| Crystal | Symmetry | measured | Theory | Result |
|---|---|---|---|---|
| P2 S8 Zn3 | P-4n2, #118 | a = 7.823, c = 9.053 Å (diffraction) | HSE | lattice constant a 7.908 Å; lattice constant c 9.109 Å |
| Cs1 Cu1 S3 Zr1 | Cmcm, #63 | a = 3.781 Å (single crystal, 293 K, single-crystal X-ray diffraction, on the paper's own axes) | optB88-vdW | lattice constant a 3.790 Å; lattice constant b 15.344 Å; lattice constant c 9.862 Å |
| AuCu3-type LuPt3 | - | a = 4.027 Å (X-ray powder diffraction) | r2SCAN0 | lattice constant a 4.033 Å |
| cuprostibite (Cu2Sb) | - | a = 3.99, c = 6.09 Å (Cu2Sb type) | r²SCAN | lattice constant a 4.001 Å; lattice constant c 6.064 Å |
| Hf3Ge2 | P4/mbm | a = 7.06, c = 3.72 Å (U3Si2 type) | GGA-PBEsol | lattice constant a 7.086 Å; lattice constant c 3.648 Å |
| cubic CsCaCl3 | - | a = 5.399 Å (cubic perovskite, 260 K, neutron powder diffraction) | vdW-DF3-opt2 | lattice constant a 5.350 Å |
| Cl4 Cu1 Rb2 | Cmce, #64 | a = 15.54 Å (295 K, neutron powder diffraction, on the paper's own axes) | vdW-DF2 | lattice constant a 16.017 Å; lattice constant b 7.294 Å; lattice constant c 7.292 Å |
| 1T-TiTe2 | - | a = 3.77, c = 6.49 Å (hexagonal) | revPBE+D3 | lattice constant a 3.658 Å; lattice constant c 6.269 Å |